At the r2SCAN+rVV10 level, lead hafnium tin oxide (Pb2HfSnO6) [P4/mmm] shows a calculated direct band gap of 2.957 eV.
At the HSE level, Y2Se2Te [I-4m2] (at 6 GPa) (remark: doubtful: the step to a band edge, which was taken from another method's bands, may not hold here) shows a calculated direct band gap of 0.844 eV.
At the DFT-LDA level, ordered Si0.5Sn0.5 [P63mc] (remark: doubtful: the gap is so narrow that the bands may be crossed or inverted) shows a calculated direct band gap of 0.141 eV.
At the r²SCAN level, HfZr2TiO8 [C222] shows a calculated direct band gap of 3.451 eV.
According to PBEsol0, Cs2SrV4O12 [P4/mmm] (+3% uniaxial strain along [001]) has a calculated direct band gap of 4.800 eV.
According to mBJ, Cd2Sn2S3Se [Cm] (at a pressure of 6 GPa) has a calculated direct band gap of 1.013 eV.
According to GW (G₀W₀@PBEsol), gallium aluminum oxide (GaAlO3) [Cm] has a calculated direct band gap of 5.268 eV. As measured, GaAlO3 (alloy, R-3c) has a band gap of 6.45 eV (film, XPS energy-loss onset).
At the TPSS level, yttrium oxide [P-421c] (biaxially strained by +1.6% in the (110) plane) shows a calculated direct band gap of 3.763 eV. In experiments on unstrained Y2O3 (Ia-3), the band gap is 5.6 eV (approximate).
According to GGA-PBEsol, lithium niobium bismuth oxide (Li2NbBiO6) [R-3] (biaxially strained by +4.5% in the (0001) plane) has a calculated direct band gap of 1.079 eV.
According to HSE, Cd2Zn3S4Se [R3m] (at a pressure of 1 GPa) has a calculated direct band gap of 2.386 eV.
At the HSEsol level, calcium titanium tin oxide (Ca2TiSnO6) [P4mm] shows a calculated direct band gap of 4.108 eV.
According to HSE06@PBE, ordered Mg0.5Zn0.5Se [P3m1] (biaxially strained by +0.8% in the (0001) plane) has a calculated direct band gap of 2.605 eV.
According to RPBE, BaLa3Sb3S [P-6m2] has a calculated direct band gap of 1.163 eV.
According to GGA-PBEsol, Ba2YTaO6 [P4/mmm] (+2% uniaxial strain along [110], other dimensions held) has a calculated direct band gap of 2.426 eV. As measured, unstrained Ba2YTaO6 (Fm-3m) has a band gap of 4.6 eV (powder, diffuse reflectance).
At the GGA-PBEsol level, zinc oxide [P63/mmc] shows a calculated direct band gap of 0.624 eV. In the lab, ZnO (P63mc) shows a band gap of 3.44 eV (0 K, direct).
At the GW (G₀W₀@PBE) level, ordered GaTe0.75S0.25 [P3m1] shows a calculated direct band gap of 0.705 eV.
At the RPBE level, LiInSe2 [I4/mcm] shows a calculated direct band gap of 1.313 eV. Experiment gives LiInSe2 (Pna21) a band gap of 2.83 eV (298 K).
At the GW (G₀W₀@PBEsol) level, PbSi3C4 [P3m1] (ε_[11-20] = +1.5%, uniaxial) shows a calculated direct band gap of 1.766 eV.
According to HSE, Mg3Bi2 [P-3m1] (on the lattice of Mg3Sb2) has a calculated direct band gap of 0.593 eV.
At the B3LYP level, AgCu3O2 [R-3m] shows a calculated direct band gap of 2.327 eV.
According to HSE06@PBE, Nb2O5 [Pmmn] (-2% uniaxial strain along [001]) has a calculated direct band gap of 4.568 eV. As measured, unstrained Nb2O5 (orthorhombic, Pbam) has a band gap of 3.5 eV.
According to GGA-PBEsol, ordered Ge1.5Si1.5N4 [R3] (in the Hf3Si3N8 lattice) has a calculated direct band gap of 0.675 eV.
At the HSEsol level, copper scandium gallium oxide (Cu2ScGaO4) [P-3m1] shows a calculated direct band gap of 3.280 eV.
At the GW (G₀W₀@LDA) level, Na3ClI2 [P-3m1] (biaxially strained by +1.5% in the (0001) plane) shows a calculated direct band gap of 5.278 eV.